Simulation summary

According to DFT (r2SCAN), the (001) surface of BiK3O9Pa2 (space group Cmmm, no. 65) has an ionization energy of 4.6 eV.
According to DFT (r2SCAN), Mg2CdZn2S5 (space group Pm) has a formation enthalpy of -1.2 eV atom⁻¹.
At the DFT (r2SCAN) level, Si22Tc5W7Zn2 (space group P4/mmm, no. 123) shows a density of 8.81 g/cm3, an energy above the convex hull of competing phases of 20 meV per atom, a cohesive energy (E_coh) of 5.73 eV atom⁻¹ and a density of states at the Fermi level of 0.11 per eV per atom.
According to r2SCAN+rVV10, the (10-3) surface of S3Ta (space group P2_1/m, no. 11) has a surface energy σ of 0.3 J m⁻².
At the DFT (r2SCAN) level, Heusler Co2SiTi (without spin polarization) shows a volume of 11 Å3/atom.
At the vdW-DF-cx level, NbSe2 (space group P6_3/mmc, no. 194) shows a volume of 21 Å3/atom. Experimentally, it has a volume of 21.44 Å³/atom (diffraction).
According to r2SCAN+U, V2O5 (space group Pnnm) has a density of 3.31 g/cm3 and an energy above the convex hull of competing phases of 9 meV per atom. In the lab, V2O5 (Pmmn) shows a density of 3.357 g/cm³.
At the DFT (r2SCAN) level, the (10-1) surface of Cu2MgSe6Sr2Zr (space group P2_1/c, no. 14) (against: TiO2) (remark: about 1.0 eV more on a face of like energy) shows a semilocal ionization energy of 4.19 eV and an EA (semi-local DFT) of 3.40 eV.
At the r2SCAN+rVV10 level, Cu2FKP2Se2Si4Zr4 (space group I4/mmm, no. 139) shows a density of 5.07 g/cm3, an energy above the convex hull of competing phases of 66 meV per atom, a cohesive energy (E_coh) of 5.30 eV atom⁻¹ and a density of states at the Fermi level of 0.16 per eV per atom.
According to r2SCAN+rVV10, As2In3KSe2 (space group I-4m2, no. 119) has a volume of 29 Å3/atom.
According to HSE06+D3, ordered Ge0.25Si0.75C (space group Pmn2_1, no. 31) has a computed electronic band gap of 3.2 eV.
At the DFT (r2SCAN) level, ordered In0.5Ga0.5S (space group C2/c, no. 15) shows a density of 4.03 g/cm3, an energy above the convex hull of competing phases of 77 meV per atom and a cohesive energy (E_coh) of 3.44 eV atom⁻¹.
According to hybrid DFT (HSE06), AsCd2ISb2 (space group C2/c, no. 15) has a computed E_g^dir of 1.40 eV.
At the r2SCAN+rVV10 level, CH2BPS (space group P3m1, no. 156) shows a computed electronic band gap of 3.5 eV.
According to DFT (r2SCAN), the (100) surface of Ir8TlW (space group Cmmm, no. 65) has an electron work function of 5.0 eV.
According to hybrid DFT (HSE06), GaO5ScSi (space group Pnma, no. 62) has a computed E_g^dir of 5.80 eV.
At the r2SCAN+rVV10 level, CdF2·H2O (space group P21) shows a net spin moment of 0.0 μB/atom.
According to r2SCAN+rVV10, AgAu28Sr16 (space group P2/m, no. 10) has a G of 21 GPa and an elastic modulus of 56 GPa.
At the DFT (r2SCAN) level, Co7Ni (space group Fm-3m) shows a K_0 of 212 GPa.
At the DFT (r2SCAN) level, CaLaPS6Si (space group R3, no. 146) shows a computed E_g^dir of 2.55 eV.
According to DFT (r2SCAN), the (211) surface of LaVO3 (space group Pnma) (remark: perhaps lowered by a distortion) has a surface energy σ of 1.3 J m⁻².
At the r2SCAN+rVV10 level, O3PdSr (space group Cmcm, no. 63) shows a net spin moment of 0.0 μB/atom.
According to DFT (r2SCAN), Ge16Hf15Pt (space group Cm, no. 8) has a density of 11.44 g/cm3, an energy above the convex hull of competing phases of 88 meV per atom, a cohesive energy (E_coh) of 5.72 eV atom⁻¹ and a density of states at the Fermi level of 0.31 per eV per atom.
According to r2SCAN+rVV10, CsMo30P24Sb12 (space group Pm, no. 6) has a volume of 19 Å3/atom.